Calculated properties

Q: What does revTPSS give for cubic ordered LuSb0.75P0.25 in Pm-3m, cubic (remark: doubtful)?
A: The shear modulus (Hill average) is 48.13 GPa, the Young's modulus (Hill average) is 118.2 GPa, the elastic constant C11 is 185.8 GPa, the elastic constant C12 is 15.87 GPa, the elastic constant C44 is 32.27 GPa and the Poisson's ratio (Hill average) is 0.228.

Q: What does GGA-PBEsol give for a two-dimensional (2D) nanosheet of Bi3 Sb1 Te6 (isotropic in-plane strain of +0.5%)?
A: The energy relative to the unstrained cell is 0.342 meV/atom and the mean in-plane stress, positive in tension is 0.354 N/m.

Task: estimate the r2SCAN meta-GGA result for trigonal Ga1 H1 Sn1 Sr1 in P3m1, trigonal (in the unit cell of SrGaGeH).
Answer: lowest optical phonon at the zone centre (negative if imaginary) 130.5 cm⁻¹

Task: estimate the EAM (force field) result for Pd in Fm-3m.
Answer: longitudinal speed of sound in a polycrystal 4.658 km/s, transverse speed of sound in a polycrystal 2.027 km/s and elastic Debye temperature 278.2 K
Measurements on Pd (Fm-3m) find a longitudinal speed of sound of 4372 m/s (polycrystal, 293 K), a transverse speed of sound of 1932 m/s, or 1.932 km/s (polycrystal, 293 K) and a Debye temperature of 275 K (from elastic constants, elastic constants extrapolated to 0 K).

Q: What does GGA-PBEsol give for Ga3InN4 in Amm2?
A: The hole mass (harmonic mean over directions) is 0.267 m_e.

Q: What does PBE+D3(BJ) give for Mg1 O1 (ε_[110] = +1.5%, uniaxial)?
A: The mean electron mass is 0.35 electron masses.

Q: What does r2SCAN meta-GGA give for rhombohedral Rb1 S2 Y1 in R-3m, rhombohedral (biaxial ε∥ = +2%, (11-20) plane)?
A: The energy relative to the unstrained cell is 6.357 meV/atom and the mean in-plane stress, positive in tension is 1.847 GPa.

Q: What does GGA-PBEsol give for trigonal Cr1 Hf1 N3 Ti1 in P3m1, trigonal (ε_[0001] = +1.2%, uniaxial)?
A: The mean transverse strain is -0.311 %.

Task: estimate the rev-vdW-DF2 result for orthorhombic Ag2 F12 Hf1 Mo1 in Cmmm, orthorhombic ([010] axis strained by +2%, remaining dimensions unchanged).
Answer: energy relative to the unstrained cell 0.168 meV/atom and uniaxial stress, positive in tension 0.300 GPa

Task: estimate the GGA-PBEsol result for B1 InN (in the unit cell of HfN).
Answer: bulk modulus 286 GPa
As measured, unstrained InN (rocksalt, Fm-3m) has a bulk modulus of 170 GPa.

Q: What does GGA-PBE give for trigonal Au1 Cl6 Mn1 Rb2 in P-3m1, trigonal (in the unit cell of Cs2AuMnCl6)?
A: The net moment is 0.4 μB per atom.

Task: estimate the rigid-ion Morse (force field) result for BaCaSn2O6 in Fm-3m.
Answer: longitudinal speed of sound in a polycrystal 6.687 km/s, transverse speed of sound in a polycrystal 3.860 km/s and elastic Debye temperature 535.5 K

Task: estimate the HSE06 hybrid DFT result for hexagonal Cs1 I3 Mn1 in P63/mmc, hexagonal.
Answer: theoretical band gap 4.0 eV

Task: estimate the SevenNet-0 (machine-learned potential) result for monoclinic As5 Ga2 In4 P1 in C2, monoclinic.
Answer: lowest optical phonon at the zone centre (negative if imaginary) 52.86 cm⁻¹

Q: What does vdW-DF-cx give for ZrMo2 Laves phase?
A: The density of states within about 0.2 eV of the Fermi level is 0.549 states/eV per atom.

Q: What does PET-OMat-S (machine-learned potential) give for a two-dimensional (2D) nanosheet of Pt1 Se4 Sn1 (isotropic in-plane strain of -1.2%)?
A: The energy relative to the unstrained cell is 3.024 meV/atom and the mean in-plane stress, positive in tension is -0.987 N/m.

Q: What does GFN1-xTB (tight binding) give for BN in Fmm2 (-2% uniaxial strain along [010])?
A: The volume is 9 Å³ per atom.
Experimentally, unstrained BN (F-43m) has a volume of 5.91 Å³/atom (diffraction).

Task: estimate the SevenNet-0 (machine-learned potential) result for Sr2HfRuO6 in P4/mmm (-2.4% biaxial strain in the (100) plane, other dimensions held).
Answer: energy relative to the unstrained cell 17.95 meV/atom and mean in-plane stress, positive in tension -9.476 GPa

Q: What does PET-MAD-S 1.6 (machine-learned potential) give for tetragonal Au1 Cs2 F4 in I4/mmm, tetragonal?
A: The volume is 22 Å³ per atom.

Task: estimate the GGA-PBE result for monoclinic C3 Hf1 N3 Ti5 in Pm, monoclinic (+4.5% [001]/[010] shear strain).
Answer: mean distance to the nearest neighbour 2.116 Å, shortest distance from N to its first shell of neighbours 2.089 Å and longest distance from N to its first shell of neighbours 2.264 Å

Q: What does SevenNet-l3i5+D3(BJ) (machine-learned potential) give for α-quartz SiO2 ([0001] axis strained by -3.6%, remaining dimensions unchanged)?
A: The energy relative to the unstrained cell is 5.763 meV/atom and the uniaxial stress, positive in tension is -4.231 GPa.

Q: What does SevenNet-0 (machine-learned potential) give for TiTaCo2 in P4/mmm (remark: without LO-TO splitting)?
A: The top optical phonon is 187 cm⁻¹.

Task: estimate the GGA-PBEsol result for trigonal Al1 Cu1 Te2 in P3m1, trigonal (biaxial ε∥ = +0.5%, (0001) plane).
Answer: lowest optical phonon at the zone centre (negative if imaginary) 32.22 cm⁻¹

Q: What does GGA-PBE give for monoclinic Au2 Co1 Cu1 Pd2 in Pm, monoclinic?
A: The energy of formation is 0.1 eV per atom.